Calculated properties

tetragonal Ag2IBr in P4/mmm by AM05 → volume 25 Å³ per atom
C in R-3m by DFT (LDA) → volume 9 Å³ per atom [expt.: C (Fd-3m): volume = 5.67 Å³/atom (303 K, diffraction)]
θ-Al2O3 in C2/m, neutral Al vacancy (6-fold site), 30-atom cell, O-rich by DFT-PBEsol → formation energy 5.0 eV
monoclinic RuNiGeSi in P2_1, neutral Si antisite on the Ge site, 32 atoms per supercell by DFT-PBE → calculated gap between filled and empty levels 0.000 eV